| formula | space group | system | theory | remark | result | experiment |
|---|---|---|---|---|---|---|
| monoclinic Cl | P21/c, monoclinic | at a pressure of 4.5 GPa | r2SCAN+D3(BJ) | without LO-TO splitting | top zone-centre optical mode 468 cm⁻¹ | Cl (Cmce) at ambient pressure: highest zone-centre phonon = 540 cm⁻¹ (15 K, Raman spectroscopy) |
| TiS2 | P63mc | - | LDA (VWN) | - | calculated bandgap energy 0.00 eV | TiS2 (P-3m1): band gap = 0.2 eV (approximate, degenerate semiconductor) |
| MgZn3Zr4Rh4 | I4mm | -2.4% uniaxial strain along [001], other dimensions held | optB86b-vdW | - | electronic density of states near the Fermi level (within about 0.4 eV) 0.612 states/eV per atom | - |
| monoclinic Ba2SrIn2O6 | C2/m, monoclinic | - | HSE06 | - | calculated direct gap E_g,dir 3.120 eV | - |
| rhombohedral LaPt4Al3 | R-3m, rhombohedral | - | PBEsol | - | bulk modulus 143 GPa | - |
| tetragonal Pt2CuAl | P4mm, tetragonal | - | EAM (force field) | doubtful: the cell is unstable against strain in DFT | elastic constant C11 96.52 GPa; elastic constant C12 154.1 GPa; elastic constant C13 139.9 GPa; elastic constant C33 250.7 GPa; elastic constant C44 54.65 GPa | - |
| monoclinic CdAu2Ag6Zn3 | C2/m, monoclinic | - | SOGGA | - | electronic density of states near the Fermi level (within about 0.4 eV) 0.271 states/eV per atom | - |
| triclinic CaHgIn2F10 | P-1, triclinic | - | HSE06 | - | conduction-band effective mass 0.58 m0 | - |
| tetragonal Si3CGe2 | I-4m2, tetragonal | -1.2% [110] uniaxial strain | LDA | - | average volume per atom 16.4 Å3/atom | - |
| trigonal LiTlTiF6 | P312, trigonal | - | WC | - | calculated direct gap E_g,dir 3.731 eV | - |
| cubic TaIrSi | F-43m, cubic | - | PBEsol | without LO-TO splitting | top zone-centre optical mode 287 cm⁻¹ | - |
| Pb2GeSeTe2 | Imm2 | - | HSE06 | doubtful | hole effective mass m_h* harmonically averaged over directions 0.561 m0 | - |